DFT results

Hf2Ru3N5 in I4/mmm was studied in SCAN (remark: doubtful: it includes the strain energy of another functional's geometry), where its heat of formation equals -0.47 eV/atom.
A 2D sheet of TiMo3Se4Te4 was studied in r2SCAN meta-GGA (remark: doubtful), where its vacuum work function equals 5.48 eV.
ruthenium diselenide in Pnnm ([010] axis strained uniaxially by -2.4%) was studied in GGA-PBEsol, where its volume equals 17.7 Å3/atom. Measurements on unstrained RuSe2 (Pa-3) find a volume of 17.41 Å³/atom (diffraction).
Sr2RuSnO6 in P4/mmm (at 8 GPa) was studied in vdW-DF-cx (remark: not the ground state), where its density of states N(E) averaged over approximately EF ± 0.2 eV equals 0.421 states/eV per atom.
Within PET-OMat-S+D3(BJ) (machine-learned potential), CaMg2AsBi in P3m1 is found to have a volume of 25.8 Å3/atom.
Within MACE-MPA-0 (machine-learned potential), KPrH2 in P-3m1 (remark: without LO-TO splitting) is found to have a highest Γ-point phonon frequency of 962 cm^-1.
Within CHGNet 0.3.0 (machine-learned potential), RuCoNi in P2_1/m (+0.5% isotropic strain within the (100) plane) is found to have an elastic strain energy of 0.386 meV/atom and a ⟨σ∥⟩ (tension positive) of 1.052 GPa.
AlGa2N3 in Imm2 (+1.5% isotropic strain within the (001) plane) was studied in r2SCAN meta-GGA, where its direction-averaged optical dielectric constant equals 5.060 and its mean long-wavelength refractive index equals 2.249.
Within rigid-ion Morse (force field), ordered Sn0.75Ge0.25O2 in Pmmm is found to have a volume of 11.3 Å3/atom.
Within GW (G0W0 from PBE), hexagonal diamond silicon ([1-100] axis strained uniaxially by -1%) is found to have a calculated Eg^dir of 1.642 eV. When unstrained Si (phase not stated) is measured, the smallest direct gap is 3.4 eV (4 K).
β-FeB in Pnma was studied in GGA-PBE, where its net magnetic moment μ equals 0.58 μB per atom. In the lab, it shows a saturation moment per atom of 0.56 μB (FeB type, bulk magnetic measurements).
Within PBE0, Ba2SrTi3O9 in Amm2 ([100] axis strained uniaxially by -2.25%) is found to have a calculated Eg^dir of 4.816 eV.
Within r2SCAN meta-GGA, ordered W0.5Mo0.5Al5 in P312 (remark: doubtful: it includes the strain energy of another functional's geometry) is found to have a heat of formation of -0.23 eV/atom.
MgBe2H6 in C222 was studied in GGA-PBEsol, where its heat of formation equals -0.04 eV/atom.
ordered Sb0.5P1.5Al in P3m1 was studied in MACE-MPA-0 (machine-learned potential), where its heat of formation equals -0.27 eV/atom.
SiGe in P-6m2 (-1.5% biaxial strain in the (10-10) plane) was studied in GGA-PBEsol (remark: without LO-TO splitting), where its highest Γ-point phonon frequency equals 477 cm^-1. Measurements on Si0.5Ge0.5 (diamond-type random alloy, Fd-3m) find a highest zone-centre phonon of 490 cm⁻¹ (film, 300 K, Raman scattering).